formula, space group, system, method, result, experiment
MgNbGa2, P4/mmm, "substitutional Zn impurity at the Mg site, 1 in 8", HSE06 hybrid DFT, average DOS within approximately ±0.4 eV of the Fermi level 0.382 states/eV per atom, -
LiNbO3-type ZnTiO3, R3c, "substitutional Ru impurity at the Zn site, 1 in 8", DD-RSH-CAM, theoretical largest gap near E_F 3.802 eV; theoretical ε(lowest unoccupied) − ε(highest occupied) 3.802 eV, undoped ZnTiO3 (R-3): band gap 3.1 eV
V5Ni, C2/m, -, DFT (PBEsol), average DOS within approximately ±0.4 eV of the Fermi level 1.196 states/eV per atom, -
Sc2Hf3NbN6, C2/m, -, HSE12s, average DOS within approximately ±0.4 eV of the Fermi level 0.210 states/eV per atom, -
Pb2SSe, P4/nmm, -, HSE06 hybrid DFT, theoretical largest gap near E_F 0.793 eV; theoretical ε(lowest unoccupied) − ε(highest occupied) 0.793 eV, "PbS0.5Se0.5 (alloy, Fm-3m): band gap 0.33 eV (300 K)"
Mg2HfO4, C2/m, "(100) surface plane, 21.1 Å film", HSE06 hybrid DFT, electron affinity (EA) 1.78 eV, -
ScRhGaAl4, P4/mmm, "neutral Al vacancy, 28-atom cell, from the pure elements", DFT (PBEsol), E_f 1.90 eV, -
Na4SeS3, P3m1, -, DFT (PBEsol), bulk modulus B_0 27 GPa, -